Experiment gives C10H4O2S4 (P-1) a volume of 12.97 Å³/atom (173 K, diffraction). Calculations on C10H4O2S4 (P-1) with r²SCAN+rVV10 yield an atomic volume of 12.6 Å³/atom. With DFT-r2SCAN, we obtain for Sr6AgZn (I4/mmm) an atomic volume of 42.0 Å³/atom. With DFT-r2SCAN, we obtain for CsAg2GaF6 (R-3) an atomic volume of 17.0 Å³/atom. With r²SCAN+rVV10, we obtain for Bi1 Cs1 I6 Rb2 (R3) an atomic volume of 52.2 Å³/atom. Calculations on K1 Li1 Pb1 Se2 (C2/m) with r²SCAN+rVV10 yield an atomic volume of 28.8 Å³/atom. With DFT-r2SCAN, we obtain for Ga2 In1 Zn1 (P2_1/m) an atomic volume of 19.5 Å³/atom. With DFT-r2SCAN, we obtain for Br1 Ca1 N1 Yb1 (R3m) an atomic volume of 19.9 Å³/atom. Experimentally, K1 O15 P5 Pb2 (Pc) has a volume of 14.07 Å³/atom (296 K, diffraction). With DFT-r2SCAN, we obtain for K1 O15 P5 Pb2 (Pc) an atomic volume of 14.0 Å³/atom. Calculations on Pd4GaAs (Pnma) with DFT-r2SCAN yield an atomic volume of 15.2 Å³/atom. With r²SCAN+rVV10, we obtain for FrNdZnSe3 (Cmcm) an atomic volume of 31.9 Å³/atom. With DFT-r2SCAN, we obtain for Cu2 La1 P2 (I4/mmm) an atomic volume of 17.1 Å³/atom. With DFT-r2SCAN, we obtain for Ag1 Li1 Mg3 (Cmcm) an atomic volume of 19.1 Å³/atom. Calculations on Cl4 F1 H3 K8 (R-3m) with r²SCAN+rVV10 yield an atomic volume of 25.7 Å³/atom. With r²SCAN+rVV10, we obtain for Ag1 Sb1 Sn1 Te3 (P2_1/m) an atomic volume of 30.0 Å³/atom. With DFT-r2SCAN, we obtain for B1 C1 Ni1 Zr1 (P4/nmm) an atomic volume of 10.7 Å³/atom. Calculations on Mg1 O1 Sc4 (C2/c) with DFT-r2SCAN yield an atomic volume of 19.9 Å³/atom. Calculations on Ti4ZnGe7 (I-4m2) with DFT-r2SCAN yield an atomic volume of 15.9 Å³/atom. With DFT-r2SCAN, we obtain for Ag1 Ca1 Y2 (P4mm) an atomic volume of 30.4 Å³/atom. Calculations on Co1 Cs2 H6 Na1 (P-3m1) with DFT-r2SCAN yield an atomic volume of 18.0 Å³/atom. Calculations on LiYP4O12 (lithium yttrium tetraphosphate) (C2/c) with DFT-r2SCAN yield an atomic volume of 12.3 Å³/atom. With r²SCAN+rVV10, we obtain for S1 Te2 Y3 (P-3m1) an atomic volume of 26.1 Å³/atom. Calculations on Cl8 Cu1 Na6 (I4/mmm) with DFT-r2SCAN yield an atomic volume of 22.9 Å³/atom. With DFT-r2SCAN, we obtain for Ir1 Zn3 (I4/mmm) an atomic volume of 13.6 Å³/atom. Calculations on Ba14 Pd1 Sr1 (Amm2) with DFT-r2SCAN yield an atomic volume of 61.6 Å³/atom. With DFT-r2SCAN, we obtain for Mo2Co5Rh (Amm2) an atomic volume of 12.0 Å³/atom. Calculations on Co1 Ga2 La1 (Cmcm) with DFT-r2SCAN yield an atomic volume of 18.7 Å³/atom. Calculations on Nb6RhSn (Pm-3) with DFT-r2SCAN yield an atomic volume of 17.8 Å³/atom. Measurements on Ag2 F5 (P-1) find a volume of 13.96 Å³/atom (diffraction). With DFT-r2SCAN, we obtain for Ag2 F5 (C2/c) an atomic volume of 14.4 Å³/atom. Calculations on Ba5 Br5 P1 (C2/m) with r²SCAN+rVV10 yield an atomic volume of 37.9 Å³/atom. With r²SCAN+U, we obtain for Ca1 F4 V1 (C2/c) an atomic volume of 12.7 Å³/atom. Calculations on C20H11ClN2O2 (P-1) with r²SCAN+rVV10 yield an atomic volume of 10.1 Å³/atom. With r²SCAN+rVV10, we obtain for Br8 Hg2 Ru1 (P-1) an atomic volume of 29.9 Å³/atom.